Calculated properties

According to r²SCAN molecular dynamics, one impact of a neutral 14 eV Ar atom on (0001)-oriented graphite (approach at 60° from perpendicular, extrapolated incoming path passing two first-layer C atoms at 1.74 and 1.03 Å, target temperature 0 K, depth increasing inward from the highest host atom) (remark: one trajectory, not a mean) has a projectile depth after 1.3 fs of -3.45 Å, a projectile depth after 9.2 fs of -3.12 Å, a projectile depth after 17.1 fs of -2.80 Å, a projectile depth after 25.1 fs of -2.49 Å, a projectile depth after 33.3 fs of -2.20 Å and a projectile depth after 41.9 fs of -2.00 Å.

At the r²SCAN+rVV10 level, a freestanding AlN thin film with (101̄0) orientation and 6 cation layers derived from the wurtzite structure (P63mc) (2×1 supercell, 2 H₂O adsorbed on each surface per 31 Å² cell) (remark: not checked against measurements) shows an average bond length of 3-fold coordinated surface O of 1.81 Å, an average net atomic charge (Bader) of surface oxygen with 3 cation neighbors of -1.70 e, an average M–OH bond length for surface OH coordinated to 1 cation of 1.73 Å and an average Bader charge of surface OH bonded to 1 cation of -0.85 e.

According to rev-vdW-DF2//r²SCAN+rVV10, atomic Cl adsorbed on bare bixbyite In2O3(111) (surface coverage 0.56 /nm²) (remark: not checked against measurements) has an adsorption energy, defined as E(adsorbate/surface) − E(surface) − E(free adsorbate) of -1.84 eV and an adsorption energy using one-half the total energy of free Cl₂ as the zero of -0.43 eV.

At the ωB97M-V//ωB97X-D3(BJ) level, the gas-phase dissociation GeH2(NHMe2)⁺ → GeH(NHMe2) + H⁺ (remark: not checked against measurements) shows an energy of dissociation at 0 K of 9.40 eV.

At the detailed balance with unit sticking on r²SCAN+rVV10//rev-vdW-DF2 level, SiO adsorbed on Ir(111) (remark: the same calculation in rev-vdW-DF2 missed its lab check on binding energies) shows a base-10 logarithm of the desorption rate constant in s⁻¹ at 200 °C of -20.5, a base-10 logarithm of the desorption rate constant in s⁻¹ at 300 °C of -14.2 and a base-10 logarithm of the desorption rate constant in s⁻¹ at 400 °C of -9.7.

According to HSE06 on r²SCAN+rVV10 geometries, a freestanding (100)-oriented Hf₀.₅Zr₀.₅O₂ thin film 6 cation layers thick, cut from the ferroelectric orthorhombic Pca2_1 phase (polarization along c, alternating Hf/Zr cation planes, biaxially strained by -1.5%, bare surfaces) (remark: this method missed its lab check; the k-mesh can miss a band edge) has an IP (bulk VBM, P⁺ surface) of 8.65 eV and an ionization energy from the bulk VBM at the negative polar surface of 8.85 eV.

At the DFT (r2SCAN) level, B-doped wurtzite Al₀.₇₅Sc₀.₂₅N with B on 8.33% of cation sites ((0001) film under +1% biaxial strain, one quasirandom Al₃₂Sc₁₂B₄N₄₈ supercell, lowest of the unconstrained polarization-reversal paths found, 48 f.u. reversed) (remark: not checked against measurements) shows a ferroelectric switching barrier of 52.2 meV per formula unit.

According to DFT (r2SCAN), ZnO (space group P63mc) with 2.08% Mo occupancy of the Zn sites (8.8×10²⁰ Mo atoms per cm³) (periodic dopants in charge state q = 0, undoped lattice parameters from r2SCAN, w/o SOC) (remark: the same calculation in HSE06 missed its lab check) has a m*_opt ∥ c (undoped host, rigid bands, same n) of 0.509 m0 and a free-carrier optical mass for light polarized perpendicular to c (rigid-band host, equal electron concentration) of 0.530 m0.

According to RPBE, the Mo vacancy on Al-terminated A15 Mo3Al(210) (unreconstructed surface, lowest-energy termination) (remark: not checked against measurements; this ideal face wouldn't be stable in equilibrium) has an effective formation energy for the stoichiometric composition of the bulk at 300 °C, relative to that bulk of -0.12 eV.

At the DFT (r2SCAN) level, YBi₂Cu₂O₄Se₂ (I4/mmm, tetragonal) shows a length of lattice vector a of 3.864 Å and a c lattice constant of 24.869 Å. When it is measured, a = 3.865, c = 24.428 Å (diffraction).

At the PBE0-D3(BJ)//ωB97X-D3(BJ) level, dissociative electron attachment to gas-phase GeH₂(NH₂) producing GeH₂⁻ and NH₂ (remark: not checked against measurements) shows a thermodynamic threshold (T = 0 K) of 1.44 eV.

At the optB88-vdW//rev-vdW-DF2 level, the surface reaction Rh(CH₂CHCH₂)₃(ads) + O(ads) → Rh(CH₂CHCH₂)₂(ads) + CH₂CH(CH₂)O(ads) on Rh(211) (remark: this method puts whole depositions too far uphill) shows an energy change of the surface reaction, each species adsorbed on its own of 0.09 eV.